| formula | space group | system | theory | remark | result | experimental value |
|---|---|---|---|---|---|---|
| manganese diselenide | Pnnm, no. 58 | - | r2SCAN | - | spin polarisation of a current along its best direction 39 %; largest altermagnetic splitting 0.44 eV; mean altermagnetic splitting 0.072 eV; lead of the best altermagnetic order over the best other 21.7 meV per magnetic atom | - |
| CaCoCrVSe6 | P1 | - | r2SCAN | - | density 5.23 g/cm³; energy above competing phases 79 meV/atom; cohesive energy 3.97 eV/atom; states at Fermi level 0.27 per eV per atom | - |
| Ca3MgFe4(CO3)10 | P1, no. 1 | - | r2SCAN+U | - | largest atomic moment 3.95 μB; magnetisation 0.00 T; lead of parallel spins over the best other order -12 meV per magnetic atom | - |
| Er2Mn3Ru4B6 | R-3m, no. 166 | - | r2SCAN | 4f moments left out | magnetic moment 0.00 μB per atom | - |
| Sc3TiPd4Sb4 | P-43m, no. 215 | - | r2SCAN+rVV10 | - | formation energy -0.98 eV per atom | - |
| Zr3C | P3m1, no. 156 | - | r2SCAN | - | volume 19.0 Å³ per atom | - |
| Na4CaCd3Zr2O10 | C2/m | - | HSE06 | - | formation energy -2.17 eV per atom | - |
| ZnAlSbSe | Pca2_1, no. 29 | (010) slab | r2SCAN+rVV10 | - | ionization energy 5.17 eV | - |
| K3Mg3Mn2Zn7SbP8 | Cm, no. 8 | transition: Néel | HSE06 fit to orders | - | Curie-Weiss temperature by the fit to orders in HSE06 -473 K | - |
| Ba3MgO4 | Cmcm, no. 63 | - | r2SCAN | - | density 5.63 g/cm³; energy above competing phases 35 meV/atom; cohesive energy 5.18 eV/atom | - |
| MnAlSiPS3 | P3m1, no. 156 | - | r2SCAN+rVV10 | - | density 2.81 g/cm³; energy above competing phases 33 meV/atom; cohesive energy 4.42 eV/atom | - |
| ZrVTe4 | P2/m | - | r2SCAN+rVV10 | - | density 6.41 g/cm³; energy above competing phases 74 meV/atom; cohesive energy 4.22 eV/atom; states at Fermi level 0.36 per eV per atom | - |
| Ta3CN | P3m1 | (0001) surface, another cut | r2SCAN | - | surface energy 2.36 J/m² | - |
| Mn2WO5 | P-1 | - | r2SCAN+U | - | volume 11.6 Å³ per atom | - |
| Cu3FeGaRh3O9 | P3m1, no. 156 | - | r2SCAN+U | the magnetic order is undecided | largest atomic moment 3.61 μB; magnetisation 0.00 T | - |
| Hf3PtC2 | Cmcm, no. 63 | (170) slab | r2SCAN | - | work function 3.75 eV | - |
| CsAuI4O12 | P-1, no. 2 | (010) slab | r2SCAN | - | surface energy 0.29 J/m² | - |
| Hf2Ti3Co2Pd13 | P4/mmm | - | r2SCAN | the magnetic order is undecided | magnetic moment 0.07 μB per atom | - |
| Ag3ZrNbS5 | P3m1, no. 156 | - | r2SCAN+rVV10 | - | formation energy -0.77 eV per atom | - |
| AgFe2F8 | Pmna | - | r2SCAN+U | - | formation energy -2.22 eV per atom | - |
| Co2O(PO4) | C2/c, no. 15 | - | r2SCAN+U | - | magnetic moment 0.00 μB per atom | - |
| Hf2Mo2N | P4/nmm, no. 129 | - | r2SCAN | - | volume 15.2 Å³ per atom | - |
| Ni2InAlO5 | C2/m, no. 12 | - | r2SCAN+U | - | density 6.03 g/cm³; energy above competing phases 80 meV/atom | - |
| α-lithium ferrophosphate | - | - | r2SCAN+U | - | magnetic moment 0.00 μB per atom | saturation moment per atom 0.6286 μB (orthorhombic olivine, single crystal, in a saturating field, 5 K, pulsed-field magnetization) |
| Au2ScRuO6 | Pn-3, no. 201 | - | r2SCAN | - | formation energy -1.30 eV per atom | - |
| cobalt metaborate | Cc, no. 9 | - | r2SCAN+U | - | shear modulus 104 GPa; Young's modulus 261 GPa | - |
| Al2NbVTe6 | P-1, no. 2 | - | r2SCAN+rVV10 | - | volume 28.8 Å³ per atom | - |
| LaNbS4 | I4/mcm, no. 140 | - | r2SCAN+rVV10 | - | volume 29.6 Å³ per atom | - |
| Au3IrOF4 | P-1, no. 2 | - | r2SCAN | - | magnetic moment 0.00 μB per atom | - |
| MnPt2AsF3 | P4/nmm, no. 129 | - | r2SCAN+rVV10 | the magnetic order is undecided | magnetic moment 0.69 μB per atom | - |
| RuAl3 | P42/mnm | - | r2SCAN | - | formation energy -0.52 eV per atom | - |
| Mg3IrO5 | C2/m, no. 12 | spin-restricted | r2SCAN | - | volume 10.3 Å³ per atom | - |